Simulation summary

A neutral Ge-on-Si antisite (site 2 of 2) in GeSi3O8 (C2/m) (36-atom cell) was studied in mBJ, where its theoretical width of the largest electronic gap close to EF equals 5.492 eV and its theoretical HOMO-LUMO gap equals 5.492 eV.
AlGa3P4 (P-43m) was studied in GW (G₀W₀@PBE), where its theoretical band gap equals 2.06 eV.
A neutral cobalt-on-nickel antisite defect in CoF4Ni (Cmmm) (24-atom supercell) was studied in GGA-PBE, where its total spin moment per cell equals 3 μB and its maximum spin magnetic moment on a single atom equals 2.596 μB.
Within HSE, a film with its surfaces parallel to the (10-10) planes of AlN3Sc2 (~8 Å thick ({211} of the parent cubic lattice), outermost Sc replaced by Ga) is found to have an E_vac − E_VBM of 5.79 eV.
Within vdW-DF, the (11-20) surface of 3R-CaSi2 (R-3m) (7.6 Å film) is found to have a theoretical band gap of 0.00 eV. As measured, bulk CaSi2 (3-layer polytype, R-3m) has a band gap of 0 eV (metallic, no gap).
A neutral hydrogen interstitial defect in AlAs4Ga4Sb (P1) (30-atom supercell) was studied in GGA-PBEsol, where its greatest distance moved by any host atom equals 0.494 Å.
Al5Ni (Cmmm) was studied in revPBE, where its N(E) within ~0.2 eV of EF equals 0.451 states/eV per atom.
The (0 0 1) face of hafnium oxysulfide (HfOS) (P2_13) (11.3 Å thick film) was studied in GGA-PBEsol, where its E_vac − E_VBM equals 5.09 eV.
The (0 0 1) face of zirconium titanate (ZrTiO4) (I4_1/a) (5.2 Å thick film) was studied in GGA-PBEsol, where its average nearest-neighbor distance equals 1.881 Å, its film thickness t from the outermost nuclear positions equals 4.369 Å and its shortest interatomic distance equals 1.848 Å.
A neutral phosphorus vacancy in Al3As2P (I-4m2) (30-atom supercell) was studied in DFT-LDA, where its total spin moment per cell equals 1 μB and its maximum spin magnetic moment on a single atom equals 0.044 μB.
Substitutional indium on the silicon site (next to 4 Co) in CoNiSi4 (P4/nmm) (substituted fraction x = 1/32) was studied in DFT-LDA, where its lattice parameter along the a axis equals 3.775 Å, its c equals 10.67 Å, its mean distance between the dopant and its 4 nearest neighbours equals 2.459 Å and its per-atom volume change ΔV/V0 equals 1.666 %.
CuPt-ordered AsGa2P (R3m) was studied in GGA-PBE, where its V/N equals 22.2 A^3/atom.
CoOPtSe (11-20) (R3m) (7.9 Å thick film) was studied in MACE-MPA-0 (machine-learned potential), where its surface energy γ equals 0.17 J m⁻².
AgAlSb2Se5 (P3m1) was studied in DFT-LDA, where its N(E) within ~0.2 eV of EF equals 0.162 states/eV per atom.
CoFe (1 0 0) (Cmmm) (7.0 Å thick film) was studied in DFT-LDA, where its net magnetization equals 2.27 Bohr magnetons per atom.
Within optB88-vdW, InSbTe3 (R3m) is found to have a formation energy of -0.25 eV per atom.
Al7Ni (11-20) (P-6m2) (7.1 Å thick film) was studied in GGA-PBEsol (remark: doubtful), where its N(E) within ~0.2 eV of EF equals 0.540 states/eV per atom.
Within r²SCAN, MoSi4W (1 1 0) (Cmme) (7.8 Å thick film) is found to have a N(E) within ~0.2 eV of EF of 0.410 states/eV per atom.
A neutral arsenic vacancy in NaCl-type scandium monoarsenide (32-atom supercell) was studied in r²SCAN, where its mean outward NN displacement Δr around the defect equals 0.056 Å and its greatest distance moved by any host atom equals 0.056 Å.
GaLuO3 (11-20) (R3c) (5.4 Å thick film) was studied in r2SCAN+D3(BJ), where its E_vac − E_VBM equals 6.59 eV.
Substitutional nickel on the gallium site in CdGa4O8Zn (F-43m) (substituted fraction x = 1/8) was studied in GGA-PBEsol, where its theoretical width of the largest electronic gap close to EF equals 0.549 eV and its theoretical HOMO-LUMO gap equals 0.000 eV.
Within GGA-PBEsol, a neutral oxygen vacancy in bismuth oxyselenide (Bi2O2Se) (I4/mmm) (25-atom supercell) is found to have a mean outward NN displacement Δr around the defect of -0.037 Å and a greatest distance moved by any host atom of 0.042 Å.
Within GGA-PBEsol, silver indium disulfide (AgInS2) (C2/m) is found to have a ρ_calc of 6.213 g/cm^3, an average nearest-neighbor distance of 2.658 Å and an avg. distance from Ag to its 6 NNs of 2.709 Å. In the lab, AgInS2 (chalcopyrite, I-42d) shows a density of 5 g/cm³ (low-temperature form).
Within GGA-PBEsol, a neutral aluminum self-interstitial in Al12W (Im-3) (26-atom host supercell, Al-rich regime) is found to have an E_f of 2.20 eV.
Within GGA-PBEsol, Co2CuNi2 (Immm) is found to have a lattice parameter along the a axis of 2.456 Å, a lattice constant b of 3.470 Å, a c of 12.38 Å, a ρ_calc of 9.402 g/cm^3, an average nearest-neighbor distance of 2.425 Å and a shortest interatomic distance of 2.417 Å.
Substitutional germanium on the phosphorus site in BrPPt (P3m1) (substituted fraction x = 1/9) was studied in r2SCAN+rVV10, where its N(E) within ~0.4 eV of EF equals 0.168 states/eV per atom.
Within revPBE, a free-standing 2D crystal of S2SeSnTeZr is found to have a formation energy of -0.81 eV per atom.
Within DFT-LDA, AlAsIn2Sb2 (11-20) (P3m1) (4.4 Å thick film) is found to have a CBM depth below vacuum of 3.85 eV.
Within GGA-PBE, Al2As5Ga3 (1 0 0) (Imm2) (6.1 Å thick film) is found to have a CBM depth below vacuum of 4.80 eV.
Within HSEsol, MgO6Zn5 (Cm) is found to have a theoretical width of the largest electronic gap close to EF of 2.663 eV and a theoretical HOMO-LUMO gap of 2.663 eV.
A sheet of Bi2SbGaTe6 (Cm) (2 layers) was studied in DFT-LDA (remark: doubtful), where its E_vac − E_VBM equals 5.14 eV.
A film with its surfaces parallel to the (110) planes of silicon(IV) oxide (SiO2) (~12 Å thick) was studied in GGA-PBE, where its E_vac − E_VBM equals 8.09 eV.